DFT results

Within PET-OMat-S+D3(BJ) (machine-learned potential), tetragonal Al4AsPSb2 in P-42m is found to have a ΔE_f of -0.2 eV atom⁻¹.
Measurements on bulk CuScO2 (3-layer polytype, R-3m) find an optical gap of 3.88 eV (powder, UV-vis absorption spectra). Within GGA-PBEsol, a 2H-copper scandium oxide(11-20) slab (film 6.4 angstroms in thickness) is found to have a theoretical lowest direct bandgap of 2.242 eV.